BaLaGaO4 [I4mm]; PBE; V/N 14.6 Å³ per atom [observed: BaLaGaO4 (P212121): volume = 15.42 Å³/atom (diffraction)]
ordered KCl0.5Br0.5 [P4/mmm], external pressure of 4.5 GPa; RPBE; directionally averaged hole effective mass (harmonic mean) 1.341 mₑ